Calculated properties

* Pt5Ag3 [R-3m]: TM atomic volume 16 Å3/atom
* trigonal SnGe2SeTe2 [P-3m1], +3% biaxial strain in the (11-20) plane: r²SCAN atomic volume 28 Å3/atom
* cubic Cu3IrIn8 [Pm-3m], at 1.5 GPa: HSE atomic volume 21 Å3/atom
* cubic Laves phase LaOs2: PBEsol+U atomic volume 19 Å3/atom [experiment: volume = 19.29 Å³/atom (diffraction)]
* rhombohedral Hg4SnS4Te [R3m]: MACE-MPA-0 (machine-learned potential) atomic volume 24 Å3/atom
* InGaAlAs3 [I4mm]: PET-MAD-S 1.6 (machine-learned potential) atomic volume 22 Å3/atom
* orthorhombic Ti3Mo13 [Amm2]: GGA-PBEsol atomic volume 15 Å3/atom
* orthorhombic HfNiSi3 [Cmmm]: GGA-PBEsol atomic volume 15 Å3/atom